Calculated properties

compound & symmetry & system & theory & remark & result & measured \\
\hline
MoB4 & Immm & neutral Mo vacancy, 25-atom cell & DFT-PBEsol & - & density of states within about 0.4 eV of the Fermi level 0.195 states/eV per atom & - \\
beta-Ag2Te & P21/c, No. 14 & neutral Cu interstitial defect, 24-atom supercell, Te-rich conditions & DFT-PBEsol & - & formation energy 0.85 eV & - \\
ordered Ga0.75Al0.25N & Cm, No. 8 & - & SevenNet-l3i5 (machine-learned potential) & - & volume 11.4 Å³ per atom & - \\
ordered Sn0.25Si0.75 & P1, No. 1 & Al replacing Si (site 9 of 9), 1 of 18 replaced & DFT-PBEsol & - & lattice constant a 3.936 Å; lattice constant b 7.112 Å; lattice constant c 10.80 Å; mean distance from the doped site to its 4 nearest neighbours 2.510 Å; change in volume per atom 0.497 % & - \\
W2InAgO8 & P2/c, No. 13 & - & PET-MAD-S 1.6+D3(BJ) (machine-learned potential) & - & volume 12.4 Å³ per atom & volume 12.95 Å³/atom (diffraction) \\
cubic NbC & - & Mo replacing Nb, 1 of 16 replaced & rev-vdW-DF2 & - & density of states within about 0.4 eV of the Fermi level 0.379 states/eV per atom & - \\
Si2CGe & P3m1, No. 156 & (11-20) slab, t_film = 8.6 Å & DFT (LDA) & - & density of states within about 0.2 eV of the Fermi level 0.192 states/eV per atom & - \\
In2O3 & Pbcn & (010) surface, 8.3 Å film & DFT-PBEsol & - & ionization energy 6.40 eV & In2O3 (Ia-3): ionisation energy 8.15 eV \\
KF & Fm-3m, No. 225 & (0 0 1) slab, t_film = 10.8 Å & DFT-PBEsol & - & electron affinity 0.70 eV & - \\
beta-Mn2V2O7 & C2/m & - & DFT-PBE & - & mean distance from V to its 4 nearest neighbours 1.757 Å & - \\
GaLa3Br3 & Pm-3m, No. 221 & - & DFT (LDA) & - & density of states within about 0.4 eV of the Fermi level 0.306 states/eV per atom & - \\
IrTiO4 & P-421m, No. 113 & neutral vacancy on the Ti sublattice, 24-atom cell, chemical potentials of the pure elements & vdW-DF-cx & doubtful: it includes the strain energy of another functional's geometry & formation energy 10.20 eV & - \\
HgCuLiI4 & P222, No. 16 & - & DFT-PBE & - & volume 36.7 Å³ per atom & - \\
CoIrGeSi & P21, No. 4 & (0 0 1) slab, t_film = 14.1 Å & DFT (r2SCAN) & - & calculated band gap 0.00 eV & - \\
PtTe2 & - & Bi replacing Pt in a sheet, 1 of 12 replaced & DFT-PBE & - & ionization energy 4.78 eV & - \\
GaP & - & (1 1 0) slab, t_film = 5.8 Å & rSCAN & - & calculated smallest direct gap 1.051 eV & bulk GaP (F-43m): smallest direct gap 2.88 eV (0 K, optical absorption) \\